Simulation summary

MACE-MPA-0 (machine-learned potential) gives NbMnP in Pnma (-3% uniaxial strain along [010], other dimensions held) an E_strain of 9.706 meV atom⁻¹ and a stress along the uniaxial loading direction (positive for tension) of -8.611 GPa.
As measured, unstrained CrTe (NiAs type, P63/mmc) has an ordered moment of 2.45 μB (for Cr). PBEsol predicts that NiAs-type CrTe in P63/mmc (+0.75% shear strain between [11-20] and [0001]) has a density of states within about 0.2 eV of the Fermi energy of 0.571 states/eV per atom, a mean magnitude of the group velocity on the Fermi surface of 3.738 10⁵ m/s, a spin polarization near EF of 41.07 % and a maximum local spin moment of 3.667 Bohr magnetons.
LDA gives TaSbO5 in I4mm (remark: doubtful: it includes the strain energy of another functional's geometry) a formation energy from the elements of -2.2 eV per atom.
In experiments on MnSi2O5 (C2/c), a = 6.332, b = 8.161, c = 6.583 Å (single crystal, 293 K, single-crystal X-ray diffraction, on the paper's own axes). PBEsol predicts that MnSi2O5 in C2/c (spins ferromagnetic) has an a-axis length of 6.470 Å, a b-axis lattice constant of 8.092 Å, a cell parameter along the c axis of 6.636 Å, a mass density of 4.040 g/cc, an average nearest-neighbor distance ⟨dNN⟩ of 1.709 Å and a lattice angle β of the conventional cell of 115.3 deg.
Measurements on CdSnP2 (chalcopyrite, I-42d) find a density of 4.853 g/cm³ (X-ray). PBEsol gives CdSnP2 in R3m an a-axis length of 4.167 Å, a cell parameter along the c axis of 20.21 Å, a mass density of 4.804 g/cc, an average nearest-neighbor distance ⟨dNN⟩ of 2.501 Å, a shortest Cd nearest-neighbour distance of 2.486 Å and a maximum first-shell bond length around cadmium of 2.626 Å.
LDA predicts that Ge2Ga2Te5 in R3m (+1.5% biaxial strain in the (0001) plane) has a volume of 26 A^3/atom.
PBEsol gives cubic RbCdF3 in Pm-3m a volume of 17 A^3/atom.
r²SCAN gives Rb4Pd3Ni3S8 in C2 a hole effective mass mh* harmonically averaged over directions of 2.588 m₀.